Computed values

In experiments on Fe3Ge (P63/mmc), the ordered moment is 2 μB (hexagonal kagome, Mn3Sn type, for Fe). With HISS, we obtain for epsilon-Fe3Ge an electronic density of states near the Fermi level (within about 0.4 eV) of 0.301 states/eV per atom, a spin polarization near EF of -23.35 % and a largest local magnetic moment (spin contribution) of 2.934 Bohr magnetons. With HISS, we obtain for A15 V3Au an electronic density of states near the Fermi level (within about 0.4 eV) of 0.459 states/eV per atom. With LDA, we obtain for a Co dopant on a Fe site (Co_{Fe}) in tetragonal Fe2TlS2 (I4/mmm, tetragonal) (on 1 of 10 sublattice sites) an electronic density of states near the Fermi level (within about 0.4 eV) of 0.603 states/eV per atom. With PBEsol, we obtain for rhombohedral Rh4CuAl3 (R-3m, rhombohedral) an electronic density of states near the Fermi level (within about 0.4 eV) of 0.379 states/eV per atom. With PBEsol, we obtain for trigonal Cu8In3Sn (P3m1, trigonal) an electronic density of states near the Fermi level (within about 0.4 eV) of 0.269 states/eV per atom. With LDA, we obtain for HfNbTi2C4 (P-1) an electronic density of states near the Fermi level (within about 0.4 eV) of 0.247 states/eV per atom. Calculations on the neutral Au self-interstitial (Au_{i}) in cubic NiAu7 (Fm-3m, cubic) (32-atom host supercell) with rMS-RPBEl (remark: doubtful: the average over energy may be far from the value at the Fermi level itself, and can even change the other way) yield an electronic density of states near the Fermi level (within about 0.4 eV) of 0.474 states/eV per atom. With HSE06, we obtain for monoclinic Sn3Ge2Si7 (Cm, monoclinic) (remark: doubtful: the average over energy may be far from the value at the Fermi level itself, and can even change the other way) an electronic density of states near the Fermi level (within about 0.4 eV) of 0.040 states/eV per atom.